First-principles data

[r2SCAN] rhombohedral CaIn₂SnO₆ (R3), at 6 GPa: lowest ω_opt(Γ) (< 0 if imaginary) = 140.2 cm-1
[PET-OMat-S (machine-learned potential)] rhombohedral ordered ZnS₀.₅Te₀.₅ (R3m), +1.8% shear strain between [0001] and [1-100] (remark: without LO-TO splitting): highest phonon wavenumber at q = 0 (without LO–TO splitting) = 307 cm-1
[PBEsol] hexagonal KGeSb (P6₃mc): elastic stiffness c33 = 43.27 GPa, elastic stiffness c44 = 15.06 GPa, Poisson's ratio from the Hill-averaged bulk and shear moduli = 0.242, isotropic aggregate VP = 3.535 km/s, vt (polycrystal) = 2.063 km/s, θD from the mean sound velocity = 216.0 K
[LDA] B8 aluminum arsenide: heat of formation = -0.3 eV atom⁻¹; vs experimental value: AlAs (F-43m): formation enthalpy = -27.8 kcal/mol (298 K)
[PBEsol] hexagonal VMo₂AlC₂ (P6₃/mmc), on the lattice of TiMo2AlC2: electronic DOS in a window of about ±0.4 eV centered on the Fermi energy = 0.638 states/eV per atom
[WC] tetragonal Ni₂AuCd (P4/mmm), +1% uniaxial strain along [100]: computed energy band gap = 0.0 eV
[HSEsol] triclinic Cu₄Zn₂Sn₂Se₇S (P1), at 4.5 GPa: computed direct band gap = 0.814 eV
[HSE06] c-Zr3N4 (I-43d), +1% biaxial strain in the (001) plane: mean atomic volume = 11 A^3/atom; vs experimental value: unstrained Zr3N4 (I-43d): volume = 10.94 Å³/atom (diffraction)
[PET-OMat-S (machine-learned potential)] tetragonal Ni₆SnAs (P4/mmm): heat of formation = -0.2 eV atom⁻¹
[N12-SX] FeB-type HfSi (Pnma): electronic DOS in a window of about ±0.2 eV centered on the Fermi energy = 0.132 states/eV per atom
[r2SCAN] tetragonal LiBiF₄ (I4₁/amd): heat of formation = -2.7 eV atom⁻¹
[TM] trigonal GeGaAsS (P3m1) (remark: doubtful): electron effective mass m* = 0.16 m₀